Simulation summary

- CsS4TlY2 (P-6m2): MACE-MPA-0 (machine-learned potential) atomic volume 28.1 A^3/atom
- ordered In0.5Al0.5N (R-3m), at a pressure of 12 GPa: PBEsol+D3(BJ) atomic volume 9.7 A^3/atom
- ordered Zr1.5Ti0.5PSe2 (Pm): HSE06+D3(BJ) atomic volume 20.1 A^3/atom
- AuIn4Sb5 (Imm2): r²SCAN+SOC atomic volume 33.9 A^3/atom
- AlBN2 (P3m1): BLYP atomic volume 8.5 A^3/atom
- elemental silicon (Si) (Ia-3), +1.2% uniaxial deformation along [111]: Stillinger-Weber (force field) atomic volume 17.8 A^3/atom [observed: unstrained Si (Ia-3): volume = 18.26 Å³/atom (diffraction)]
- SrF2 (Pnma): DFT (LDA) atomic volume 13.7 A^3/atom [observed: SrF2 (Fm-3m): volume = 16.26 Å³/atom (diffraction)]
- AsB3PSb (Cm), -0.8% uniaxial deformation along [100]: DFT-PBEsol atomic volume 14.1 A^3/atom
- H4PtSr2 (I4/mmm): vdW-DF3-opt1 atomic volume 14.1 A^3/atom
- KSSeTl (Ima2): PET-OMAD-S (machine-learned potential) atomic volume 27.0 A^3/atom
- HgSnBiP (I212121): PET-OMat-S (machine-learned potential) atomic volume 32.5 A^3/atom
- mercury selenogallate (HgGa2Se4) (P-42m): r²SCAN+D3(BJ) atomic volume 25.7 A^3/atom
- Ag4ScY (C2/m): DFT-r2SCAN atomic volume 19.9 A^3/atom
- La2AsTe (R-3m), +1% biaxial strain in the (11-20) plane: DFT-PBEsol atomic volume 30.9 A^3/atom
- bismuth tellurium chloride (BiTeCl) (P63mc): DFT (LDA) atomic volume 30.6 A^3/atom
- SSeW (P-3m1): rev-vdW-DF2 atomic volume 19.3 A^3/atom